| compound | symmetry | case | method | remark | top optical phonon [cm-1] | lab value |
|---|---|---|---|---|---|---|
| Cr₄Cd₂CAs | P-3m1, no. 164 | - | DFT (PBEsol) | not the ground state; doubtful; without LO-TO splitting | 729 | - |
| Sc₃AsS₃ | P2₁/m, no. 11 | - | DFT (PBEsol) | without LO-TO splitting | 375 | - |
| BaCdAsF | P4/nmm | on the lattice of BaCdSbF | r2SCAN meta-GGA | without LO-TO splitting | 225 | - |
| MgZnSnAl₂ | I4mm, no. 107 | - | PET-OMAD-S (machine-learned potential) | without LO-TO splitting | 283 | - |
| Fe6AlGe | P4/mmm | - | PET-OMat-S (machine-learned potential) | without LO-TO splitting | 340 | - |
| SnPo | F-43m, no. 216 | - | DFT (PBEsol) | without LO-TO splitting | 103 | - |
| CaC₂ (calcium dicarbide) | I4/mmm, no. 139 | -3.6% biaxial strain in the (110) plane, other dimensions held | DFT (PBEsol) | without LO-TO splitting | 1902 | unstrained CaC2 (I4/mmm): highest zone-centre phonon = 1858 cm⁻¹ (Raman) |
| TaSnSi₆C₄Ge₄ | Amm2, no. 38 | - | PET-OMAD-S (machine-learned potential) | without LO-TO splitting | 863 | - |
| Ba₂BiPbS₆ | P4/mmm, no. 123 | - | MACE-MPA-0 (machine-learned potential) | without LO-TO splitting | 275 | - |
| Ta₄CoRh | F-43m, no. 216 | - | DFT (PBEsol) | not the ground state; doubtful; without LO-TO splitting | 326 | - |
| Co₂NiAl₅ | R-3m, no. 166 | - | MACE-MPA-0 (machine-learned potential) | without LO-TO splitting | 338 | - |
| Fe₂O₃ (diiron trioxide) | Ia-3, no. 206 | - | DFT (PBEsol) | doubtful; without LO-TO splitting | 584 | highest zone-centre phonon = 635 cm⁻¹ (powder, Raman) |
| ordered Al₀.₅Ga₀.₅ | R-3m, no. 166 | -1.5% biaxial strain in the (0001) plane | r2SCAN meta-GGA | doubtful: the k-mesh, or the interpolation on it, may be too coarse; without LO-TO splitting | 274 | - |
| ordered Sn₁.₅Ge₀.₅N | P6₃/mmc, no. 194 | - | MACE-MPA-0 (machine-learned potential) | without LO-TO splitting | 418 | - |
| Ag₈Al | I4/mmm, no. 139 | - | GFN1-xTB (tight binding) | without LO-TO splitting | 164 | - |
| MgInSnBi | P4mm | - | SevenNet-l3i5 (machine-learned potential) | without LO-TO splitting | 170 | - |